DFT results

crystal  space group  case  theory  remark  result  experiment
hexagonal TiWN₂  #187  at 7.5 GPa  GGA-PBEsol  -  cell volume per atom 9 Å³/atom  -
rhombohedral Ru₃Co₃Ni  #160  -1.5% uniaxial strain along [0001]  GGA-PBEsol  -  cell volume per atom 12 Å³/atom  -
orthorhombic CoCu  #65  -  GGA-PBE  -  net spin moment 0.8 μB/atom  -
orthorhombic HfSn₂SiO₈  #47  -  rSCAN  -  effective mass of electrons 0.31 m0  -
tetragonal Fe₆PtNi  #123  -  GGA-PBEsol  -  cell volume per atom 12 Å³/atom  -
ZrTi3O8  Immm  -  GFN1-xTB (tight binding)  -  direction-averaged hole mass mh (harmonic mean) 0.870 m0  -
4H-SiC  P63mc  started as P63mc (form 1)  GGA-PBE  without LO-TO splitting  highest Γ-point phonon frequency 894 cm^-1  SiC (3C (zinc blende), F-43m): highest zone-centre phonon = 797.5 cm⁻¹ (292 K, FTIR reflectance)
orthorhombic CdZnSSe  #25  -  GGA-PBE  -  effective mass of electrons 0.10 m0  -
tetragonal ScGe₂NbO₈  #82  -1% uniaxial strain along [001]  GGA-PBEsol  doubtful  direction-averaged hole mass mh (harmonic mean) 4.029 m0  -
tetragonal ordered MgSe₀.₂₅Te₀.₇₅  #115  +1.5% biaxial strain in the (100) plane, other dimensions held  MACE-MPA-0 (machine-learned potential)  -  E_strain 3.896 meV/atom; average in-plane normal stress (+ tensile, − compressive) 1.239 GPa  -
cubic Au₃Mg  #221  -  DFT-LDA  -  density of states N(E) averaged over approximately EF ± 0.2 eV 0.298 states/eV per atom; average Fermi velocity 10.86 10⁵ m/s; VRH shear modulus G 32.74 GPa; E_Hill 91.32 GPa; second-order elastic constant C11 166.7 GPa; second-order elastic constant C12 133.3 GPa  -
Ba2BiNbO6  P4/mmm  at 2.5 GPa  r2SCAN meta-GGA  -  cell volume per atom 16 Å³/atom  -